First-principles data

Crystal & Symmetry & System & Functional & Remark & Result & lab value \\
\hline
Hf1 Rh1 & Pm-3m, no. 221 & - & PBEsol & - & cell volume per atom 16.8 A^3/atom & volume 16.80 Å³/atom (diffraction) \\
Si6CSn2Ge3 & C2 & - & BEEF-vdW & - & wavenumber of the lowest-lying optical phonon at the Brillouin zone centre (negative if imaginary) 74.60 cm⁻¹ & - \\
Ga3 Ir1 Rh2 & P4/mmm, no. 123 & - & PET-OMat-S (machine-learned potential) & - & wavenumber of the lowest-lying optical phonon at the Brillouin zone centre (negative if imaginary) 64.81 cm⁻¹ & - \\
Cs6 O1 S1 Te1 & P3m1, no. 156 & - & optPBE-vdW & doubtful & hole conductivity effective mass (directional harmonic mean) 1.687 m₀ & - \\
Co1 Pb2 & I4/mcm, no. 140 & - & PBEsol & - & C33 148.7 GPa; C44 24.59 GPa; highest phonon frequency at q = 0 for the cell used in the calculation 159.6 cm⁻¹; Poisson's ratio (Voigt–Reuss–Hill average) 0.319; isotropic aggregate VP 3.259 km/s; polycrystalline shear wave velocity 1.679 km/s & - \\
Ga1 P1 S2 Se2 & C2, no. 5 & - & PET-OMAD-S+D3(BJ) (machine-learned potential) & doubtful: it relaxed to a cell whose proportions differ from the given one's by over 8% & wavenumber of the lowest-lying optical phonon at the Brillouin zone centre (negative if imaginary) 60.70 cm⁻¹; κl,avg (300 K) 2.335 W/(m·K); mean κ_lat of the monoisotopic crystal at T = 300 K 2.376 W/(m·K) & - \\
KAgCl2 & P-4m2 & - & PBEsol & without LO-TO splitting & highest Γ-point phonon frequency 227 cm⁻¹ & - \\
Ir2 Nb1 O8 V1 & Immm, no. 71 & - & PBEsol & - & wavenumber of the lowest-lying optical phonon at the Brillouin zone centre (negative if imaginary) -65.68 cm⁻¹ & - \\
zirconium(IV) sulfide & Fd-3m, no. 227 & - & HSE06 & - & computed band gap 1.24 eV & ZrS2 (P-3m1): band gap 1.78 eV (single crystal, optical absorption) \\
Al1 Ga3 Sb2 Sn1 Te1 & Cm, no. 8 & - & PBEsol & - & highest phonon frequency at q = 0 for the cell used in the calculation 316.2 cm⁻¹; mixing energy relative to Ga4SnSb2Te and Al4SnSb2Te in the I-42m structure 1.154 meV per atom & - \\
LiAlS2 & I-42d & - & r2SCAN & - & formation energy per atom -1.49 eV per atom & - \\
C4 Ge1 Pb2 Si2 Sn1 & P1, no. 1 & uniaxial strain ε = -0.5% along [001] & DD-PBE0 & - & computed minimum direct band gap 1.010 eV & - \\
F6 Ga1 Na1 Sr1 & P312, no. 149 & - & PBEsol & - & bulk modulus B0 57 GPa & - \\
Ga1 Pt1 Ta1 & F-43m, no. 216 & - & PBEsol on HSE06 bands+SOC & - & electron mobility averaged over all directions at 300 K 541.9 cm² V⁻¹ s⁻¹; isotropically averaged hole mobility (T = 300 K) 225.9 cm² V⁻¹ s⁻¹ & - \\
Ba3 Se2 Te1 & P-3m1, no. 164 & - & LDA & - & hole conductivity effective mass (directional harmonic mean) 0.431 m₀; isotropic shear modulus μ (Hill approximation) 22.62 GPa; Young's modulus (Voigt–Reuss–Hill average) 57.25 GPa; C11 69.04 GPa; C12 21.65 GPa & - \\
Au1 Cu1 In4 Sc6 & I4/mmm, no. 139 & -1.5% (001) biaxial strain & r2SCAN & - & computed band gap 0.00 eV & - \\